First-principles data

half-Heusler HfIrSb / PBEsol / directionally averaged hole effective mass (harmonic mean): 0.297 m_0 / Hill shear modulus: 76.67 GPa / modulus of elasticity (Hill average): 200.2 GPa / C11: 265.4 GPa / C12: 125.0 GPa
Fe5Al4Si [P4/mmm] / PBEsol (remark: without LO-TO splitting) / ω_max(Γ): 373 cm⁻¹
NbPtAg4 [F-43m] / HSE06 / density of states within about 0.2 eV of the Fermi energy: 0.544 states/eV per atom
SnCd4Se5 [I-4], +2% biaxial strain in the (001) plane / B3LYP / calculated bandgap: 2.23 eV
delafossite PdCoO2 [R-3m], at 2.5 GPa / r²SCAN (remark: doubtful: two programs disagree under PBEsol) / intraband plasma energy for polarisation parallel to the c axis: 0.256 eV / ρ0 × λ (∥ c): 5105 10⁻¹⁶ Ω m² [lab value: PdCoO2 (R-3m) at ambient pressure: plasma energy 0.285 eV (single crystal, along c, 295 K, polarized reflectance)]
fluorite-type NiSi2, under biaxial strain of +3.6% in the (111) plane / MACE-MPA-0 (machine-learned potential) / elastic strain energy: 23.21 meV atom⁻¹ / mean biaxial stress (tension positive): 7.413 GPa
zinc nitride Zn4N [Pm-3m] / HSE06 / density of states within about 0.4 eV of the Fermi energy: 0.275 states/eV per atom / maximum zone-centre vibrational frequency of the computational cell: 406.6 cm⁻¹
Sr2SiO4 [I4/mmm] / PBEsol / directionally averaged hole effective mass (harmonic mean): 1.143 m_0 / Hill shear modulus: 84.47 GPa / modulus of elasticity (Hill average): 210.7 GPa / C11: 229.9 GPa / C12: 93.52 GPa